Computed values

trigonal Ga2CO in P3m1 by PBEsol -> unit cell dimension a 3.301 Å, unit cell dimension c 5.227 Å, volumetric mass density 5.638 g/cm^3, nearest-neighbor distance averaged over all atoms 1.968 Å, shortest O nearest-neighbour distance 2.044 Å, longest O–neighbour distance in the first coordination sphere 2.112 Å
tetragonal AlScLa2O6 in P4/mbm by RPBE (remark: doubtful: it includes the strain energy of another functional's geometry) -> E_f -3.34 eV per atom
PtOTe in P3m1 by LDA (VWN) (remark: doubtful) -> average DOS within approximately ±0.2 eV of the Fermi level 0.116 states/eV per atom
CoPd3Ge2 in Amm2 by RPBE -> average DOS within approximately ±0.2 eV of the Fermi level 0.886 states/eV per atom, spin polarization near the Fermi level -50.57 %, maximum local spin moment 1.503 Bohr magnetons
Pb3Si5C4Ge4 in Pm by PET-OMat-S (machine-learned potential) -> incompressibility 68 GPa
hexagonal close-packed palladium by r2SCAN -> mean atomic volume 15.0 Å³/atom; vs measured: Pd (Fm-3m): volume 14.75 Å³/atom (diffraction)
monoclinic GaSc4N5 in C2/m, constrained to the Sc4InN5 lattice by PBEsol -> nearest-neighbor distance averaged over all atoms 2.241 Å, mean distance d_avg of the 6 nearest atoms from the Ga site 2.239 Å
Nb4AsP3 in Cc, Cc order with 50% unlike pairs by LDA -> E_f -1.01 eV per atom
orthorhombic Zr2PbBaO6 in Pmm2, (010) biaxial strain, ε = +3% by HSE06@PBE -> calculated Eg 4.91 eV
B2 CuTi in Pm-3m by PBEsol -> calculated Eg 0.00 eV
chalcopyrite copper gallium telluride, (001) biaxial strain, ε = +0.8% by PET-OMAD-S (machine-learned potential) -> lowest optical phonon frequency at Γ (imaginary shown as negative) 50.48 cm-1
InZr2C MAX phase by revTPSS (remark: doubtful: it includes the strain energy of another functional's geometry) -> E_f -0.84 eV per atom
MoWS2Se2, free-standing 2D crystal, under an in-plane biaxial strain of +0.8% by Stillinger-Weber (force field) -> lowest optical phonon frequency at Γ (imaginary shown as negative) 74.60 cm-1
monoclinic PtCuFe2B4 in Pm by MACE-MPA-0 (machine-learned potential) -> incompressibility 234 GPa
orthorhombic Sn3Si5 in Cmm2 by PBEsol -> E_f 0.14 eV per atom
HfSiO4 in P-6m2, -1% biaxial strain in the (10-10) plane by r²SCAN+D3(BJ)-ATM -> energy relative to the unstrained structure 1.627 meV atom⁻¹, ⟨σ∥⟩ (tension positive) -1.129 GPa
In5P3As2 in Cm, -0.5% uniaxial strain along [001] by GFN1-xTB (tight binding) -> mean atomic volume 27.1 Å³/atom
orthorhombic Hf2PbCaO6 in Amm2, external pressure of 10 GPa by mBJ -> calculated Eg 4.03 eV
beta-molybdenum monoboride in Cmcm by PBEsol -> average DOS within approximately ±0.2 eV of the Fermi level 0.462 states/eV per atom, avg. Fermi velocity vF 5.721 10⁵ m/s
tetragonal zirconium disulfide in P42/nmc by HSE06 -> calculated Eg 1.59 eV; vs measured: ZrS2 (phase not stated): band gap 1.68 eV (indirect)
cubic AuCa2N in Fm-3m, external pressure of 7.5 GPa by HSE06@PBE -> calculated direct gap Eg,dir 1.367 eV
L10 GaTi, (001) biaxial strain, ε = +1.6% by WC -> average DOS within approximately ±0.2 eV of the Fermi level 0.714 states/eV per atom, avg. Fermi velocity vF 4.182 10⁵ m/s
cotunnite (PbCl2) in Pnma, +1.6% uniaxial strain along [100] by HSE06@PBE -> calculated direct gap Eg,dir 5.000 eV; vs measured: PbCl2 (Pnma): band gap 4.86 eV (probably a direct gap, at an unstated temperature, from optical spectra, on microcrystals embedded in NaCl)
MoSeTe, free-standing 2D crystal, under an in-plane biaxial strain of +4.8% by Stillinger-Weber (force field) (remark: without LO-TO splitting) -> highest optical phonon frequency at Γ 379 cm-1